Calculated properties

Task: estimate the MACE-MPA-0 (machine-learned potential) result for Ni2 P4 Pd2 Ti3 in Pm.
Answer: lowest ω_opt(Γ) (< 0 if imaginary) 93.65 cm^-1

Task: estimate the HSE06 result for F1 H4 K5 in R-3m.
Answer: theoretical lowest direct band-gap energy E_dir 4.731 eV and optical transition energy (median) 8.738 eV

Q: What does rev-vdW-DF2 give for B4 In2 P1 Sb5 in P3m1 (+1.5% biaxial strain in the (0001) plane) (remark: doubtful)?
A: The E(ε) − E(0) is 4.597 meV per atom.

Q: What does r²SCAN give for C2 Hf1 Si1 Ta3 in Cmcm?
A: The average DOS within approximately ±0.4 eV of the Fermi level is 0.350 states/eV per atom.

Q: What does HSE06 give for GeO in P63mc?
A: The theoretical lowest direct band-gap energy E_dir is 2.889 eV.

Task: estimate the PET-OMAD-S (machine-learned potential) result for As2 Ga5 N2 Sb1 in R3m.
Answer: VRH shear modulus G 29.41 GPa, aggregate Young's modulus Y (VRH) 78.30 GPa, c11 109.3 GPa, c12 61.52 GPa, c13 49.26 GPa and c33 162.2 GPa

Q: What does r²SCAN give for Tl2FeSe2 in Ibam (remark: not the ground state)?
A: The ρ_calc is 7.309 g/cm3, the average nearest-neighbor distance ⟨d_NN⟩ is 2.724 Å, the unit cell dimension a is 8.515 Å, the length of lattice vector b is 12.10 Å, the unit-cell edge length c is 5.492 Å and the average nearest-neighbor distance at the 10-coordinate Tl site is 3.529 Å.

Task: estimate the HSE06 result for diiron silicide (Fe2Si) in P-3m1 (-1.6% uniaxial strain along [0001]).
Answer: total magnetic moment per atom 1.4 μB per atom

Q: What does RS-DDH give for Au3 C6 Co1 N6 in P-31m?
A: The theoretical energy band gap is 5.0 eV.

Q: What does r2SCAN+SOC give for C5 Nb2 W1 Zr2 in R-3m (remark: doubtful: it includes the strain energy of another functional's geometry)?
A: The ΔE_f is -0.7 eV per atom.

Q: What does GGA-PBEsol give for C6 Cd1 N6 Ni1 in Fm-3m?
A: The Poisson's ratio (Hill) is 0.393.

Q: What does PET-OMAD-S (machine-learned potential) give for AgCuAl in Imma?
A: The lowest ω_opt(Γ) (< 0 if imaginary) is 40.68 cm^-1.

Q: What does r2SCAN+rVV10 give for Ba1 Cu2 Ir1 in R-3m?
A: The volume is 21 Å³/atom.

Q: What does r²SCAN give for Al3 Ti4 V1 in I4/mmm?
A: The c44 is 103.9 GPa, the Poisson's ratio (Hill) is 0.313, the longitudinal sound velocity v_l (polycrystalline) is 6.913 km/s, the S-wave velocity of the polycrystalline material is 3.607 km/s and the Θ_D (elastic) is 479.4 K.

Task: estimate the PET-MAD-S 1.6 (machine-learned potential) result for Hf2 Mo3 Nb1 in R-3m (-2% biaxial strain in the (0001) plane).
Answer: volume 18 Å³/atom

Q: What does r²SCAN give for Cu4 Ni1 Ru5 in P3m1?
A: The total magnetic moment per atom is 0.2 μB per atom.

Task: estimate the r²SCAN result for Ag1 As3 Pb2 in Cc (on the lattice of AgGe2As3).
Answer: theoretical energy band gap 0.0 eV

Q: What does r²SCAN give for Co2 Cr2 Ga1 Ir2 Si1 in P-4m2?
A: The average DOS within approximately ±0.2 eV of the Fermi level is 0.419 states/eV per atom, the spin polarisation in the vicinity of the Fermi level is 93.25 %, the VRH shear modulus G is 89.48 GPa, the aggregate Young's modulus Y (VRH) is 238.0 GPa, the c11 is 396.2 GPa and the c12 is 106.5 GPa.

Q: What does HSE06 give for Au1 W3 in Pm-3n (+0.8% uniaxial strain along [111])?
A: The theoretical energy band gap is 0.0 eV.

Task: estimate the r²SCAN result for ordered Hf0.75Ti0.25O2 in Pmmm (at 3 GPa).
Answer: volume 10 Å³/atom

Q: What does r²SCAN give for HfSiGe2O8 in C2/m?
A: The theoretical lowest direct band-gap energy E_dir is 3.135 eV.

Q: What does HSE06 give for ordered Ti0.5Zr0.5O2 in C2/m (+1.5% uniaxial strain along [001])?
A: The theoretical lowest direct band-gap energy E_dir is 5.022 eV and the optical transition energy (median) is 8.784 eV.
In experiments on unstrained Ti0.5Zr0.5O2 (alloy, Pbcn), the band gap is 3.65 eV (diffuse reflectance at room temperature).

Q: What does PBEsol+D3(BJ) give for wurtzite cadmium selenide in P63mc (+4.5% shear strain between [11-20] and [0001])?
A: The effective mass of electrons is 0.07 m0.
In experiments on unstrained CdSe (wurtzite, P63mc), the electron mass is 0.13 m_e (300 K).

Q: What does PET-MAD-S 1.6 (machine-learned potential) give for Au2 Cs3 I1 in C2/c?
A: The volume is 51 Å³/atom.